Computed values

- ordered As2Se0.5S0.5 (Pc, no. 7), under an applied pressure of 1 GPa: r2SCAN+D3(BJ) cell volume per atom 21.4 Å³/atom
- InCuO (Aem2, no. 39): PBE cell volume per atom 17.8 Å³/atom
- lead hafnate (I4/m, no. 87): SevenNet-l3i5 (machine-learned potential) cell volume per atom 17.8 Å³/atom [experimental value: PbHfO3 (Pbam): volume = 14.10 Å³/atom (100 K, diffraction)]
- thallium indium diselenide (I4/mcm, no. 140): PBE cell volume per atom 29.8 Å³/atom [experimental value: volume = 27.77 Å³/atom (diffraction)]